Calculations on K₂CAs₂ (space group I4/mmm, no. 139) with DFT-PBEsol yield an onset energy of strong light absorption (abs. coeff. 10/μm) of 1.583 eV, a 589 nm reflectivity of 28.08 %, a n at 589 nm of 2.620, a k (589 nm) of 1.212, a n at 193 nm of 1.575 and a k (193 nm) of 1.007. Calculations on Zn₂Sr (space group Fd3̄m, no. 227) with PET-OMat-S (machine-learned potential) yield an atomic volume of 23.2 A^3/atom. As measured, Zn2Sr (Imma) has a volume of 24.28 Å³/atom (diffraction). Calculations on VCl₃ (vanadium(III) chloride) (space group C2/m, no. 12) with MS2 yield a max. atomic spin moment m_s of 1.831 Bohr magnetons. With DFT-PBEsol, we obtain for PbCdSn2Se4 (space group Imma) a ΔE_f of -0.45 eV atom⁻¹. With GLLB-SC, we obtain for BaSr₃SeTe₃ (space group Amm2, no. 38) (biaxially strained by -1% in the (010) plane) (remark: doubtful) an average electron effective mass of 0.39 m_e. With r²SCAN+D4, we obtain for SrAuAs (space group P6̄m2, no. 187) (pressurized to 1 GPa) a calculated band gap E_g of 0.00 eV. Calculations on TaCo (space group Pmma) with DFT-HSE06 yield an atomic volume of 13.8 A^3/atom. With DFT-HSE06, we obtain for Mg₂AuAlTe₄ (space group I4̄2m, no. 121) a calculated band gap E_g of 2.05 eV. With HISS, we obtain for IrCuC₄ (space group Cmmm, no. 65) (in the IrCuO₄ lattice) a calculated band gap E_g of 0.00 eV. Calculations on Cr₃Rh₄ (space group I4/mmm, no. 139) (+3% equibiaxial strain in (001), other strain components zero) with DFT-r2SCAN yield an electronic density of states near the Fermi level (within about 0.2 eV) of 1.068 states/eV per atom, a strain energy E_s of 40.81 meV/atom and a mean in-plane stress σ_∥ (positive = tensile) of 15.78 GPa. With PET-MAD-S 1.6 (machine-learned potential), we obtain for CaLaCuSSe₂ (space group Cmcm, no. 63) an atomic volume of 24.0 A^3/atom. With DFT-r2SCAN, we obtain for La₂Cu₂Cd (space group Immm, no. 71) a volumetric mass density of 7.265 g/cm^3, an average nearest-neighbor distance of 2.799 Å, a lattice parameter a of 4.626 Å, a unit-cell parameter b of 6.091 Å, a cell parameter along the c axis of 8.392 Å and a mean distance d_avg of the 4 nearest atoms from the Cd site of 2.933 Å. Calculations on AsOF (space group Cc) (at 4 GPa) with r²SCAN+D3(BJ) yield an atomic volume of 13.8 A^3/atom. With DFT-PBEsol, we obtain for BaGd2Se3 (space group C2/m) a lattice parameter a of 7.267 Å, a unit-cell parameter b of 4.185 Å, a cell parameter along the c axis of 10.60 Å, a volumetric mass density of 7.096 g/cm^3, an average nearest-neighbor distance of 2.952 Å and a β (conventional cell) of 90.06 deg. With rigid-ion Morse (force field), we obtain for Si2GeO6 (space group C222) an atomic volume of 14.9 A^3/atom. With DFT-PBEsol, we obtain for Hg3Zn2S5 (space group I-4m2) (-0.5% uniaxial strain along [001]) (remark: doubtful: the gap is so narrow that the bands may be inverted) an orientationally averaged effective hole mass (harmonic average) of 0.090 m_e. Calculations on In₄N₃P (space group Cm, no. 8) (+2.4% equibiaxial strain in (001), other strain components zero) with N12 yield a strain energy E_s of 13.96 meV/atom and a mean in-plane stress σ_∥ (positive = tensile) of 5.269 GPa. With DFT-HSE06, we obtain for V₅Al (space group C2/m, no. 12) a ΔE_f of -0.14 eV atom⁻¹. With DFT-PBEsol, we obtain for Ir₂CoPdSi₂ (space group P3m1, no. 156) (-3% equibiaxial strain in (0001), other strain components zero) an electronic density of states near the Fermi level (within about 0.4 eV) of 0.597 states/eV per atom, a spin polarisation near the Fermi level of -22.84 %, a max. atomic spin moment m_s of 0.917 Bohr magnetons, a strain energy E_s of 49.92 meV/atom and a mean in-plane stress σ_∥ (positive = tensile) of -22.34 GPa. Calculations on Ge₂MnSe₄ (space group C2/m, no. 12) (up-up-down magnetic order) with optB86b-vdW yield a max. atomic spin moment m_s of 3.140 Bohr magnetons. Calculations on Hf₃Co₂V₂Si₅ (space group Pmm2, no. 25) with DFT-PBEsol yield an electronic density of states near the Fermi level (within about 0.4 eV) of 0.775 states/eV per atom, a spin polarisation near the Fermi level of -2.46 % and a max. atomic spin moment m_s of 0.145 Bohr magnetons. With WC, we obtain for Ti2TaNbCo12 (space group P4/mmm) (+1.6% uniaxial strain along [100]) a calculated band gap E_g of 0.00 eV. Calculations on PbFCl-type bismuthyl bromide (biaxially strained by -1.5% in the (001) plane) with HSE06+D3 yield an atomic volume of 21.3 A^3/atom. Measurements on unstrained BiOBr (P4/nmm) find a volume of 20.64 Å³/atom (diffraction). Calculations on LiRuO₃ (space group R3c, no. 161) with DFT-HSE06 yield a calculated band gap E_g of 0.00 eV.